{"compound": "cubic nickel oxide", "method": "r2SCAN+D4, with HSE06's ε∞", "static dielectric constant": 12.2, "lab value": "static permittivity 12 (298 K, above 100 kHz)"}
{"compound": "orthorhombic LiBH4 (lithium borohydride)", "space_group": "Pnma", "method": "PBE", "V/N [A^3/atom]": 8.8}
{"compound": "ε-FeSi", "space_group": "P213", "method": "r²SCAN", "unit-cell parameter a [Å]": 4.442, "lab value": "a = 4.487 Å (single crystal, powder X-ray diffraction)"}
{"compound": "cesium bismuth bromide perovskite", "method": "r2SCAN+rVV10", "V/N [A^3/atom]": 37.8, "lab value": "volume 38.79 Å³/atom (diffraction)"}